DFT results

r²SCAN predicts that Fe₂NiPd (P4/nmm) has a cell volume per atom of 12.5 A^3/atom.

r²SCAN predicts that ordered Zn₀.₅Hg₀.₅S (P3m1) (at 2 GPa) has a cell volume per atom of 22.0 A^3/atom.

DFT-LDA gives C₈H₇Cl₄N₂O₂ (P2₁/m) (at 4.5 GPa) a cell volume per atom of 9.4 A^3/atom. Experiment gives C8H7Cl4N2O2 (P21/m) at ambient pressure a volume of 11.99 Å³/atom (100 K, diffraction).

DFT-LDA gives NbS₂Se₂W (P3̄m1) a cell volume per atom of 19.0 A^3/atom.

DFT-LDA predicts that CoIr₆Ni (C2/m) (spins parallel) (remark: doubtful) has a cell volume per atom of 13.1 A^3/atom.

MACE-MPA-0 (machine-learned potential) predicts that CoNiSi₂ (P2₁) has a cell volume per atom of 10.9 A^3/atom.

MACE-MPA-0 (machine-learned potential) predicts that Al₃Co₄V (P4/mmm) has a cell volume per atom of 11.7 A^3/atom.

PET-OMAD-S+D3(BJ) (machine-learned potential) predicts that Bi₂S₂Se (Pnnm) has a cell volume per atom of 27.6 A^3/atom.

r2SCAN+D3(BJ) gives C14H14N4Se6 (P-1) a cell volume per atom of 11.1 A^3/atom.

PBEsol+U predicts that Ag2ZnSnS4 (I-42m) has a cell volume per atom of 22.1 A^3/atom.

r²SCAN predicts that AlGaMn (P4₂/mmc) has a cell volume per atom of 16.2 A^3/atom.

optPBE-vdW gives RhGa (P213) (-1% biaxial strain in the (001) plane) a cell volume per atom of 14.4 A^3/atom. As measured, unstrained RhGa (Pm-3m) has a volume of 13.55 Å³/atom (diffraction).

HSEsol predicts that AlGa₆Mg (P4/mmm) (at 7.5 GPa) has a cell volume per atom of 15.8 A^3/atom.

GGA-PBEsol gives HfO₃Pb (Amm2) a cell volume per atom of 14.2 A^3/atom. In experiments on HfO3Pb (Pbam), the volume is 13.97 Å³/atom (diffraction).

GGA-PBEsol gives VSe (Cmcm) (-1.5% uniaxial strain along [010]) a cell volume per atom of 16.7 A^3/atom. When unstrained VSe (P63/mmc) is measured, the volume is 16.59 Å³/atom (diffraction).

r²SCAN predicts that CMgZn (P4̄3m) has a cell volume per atom of 12.2 A^3/atom.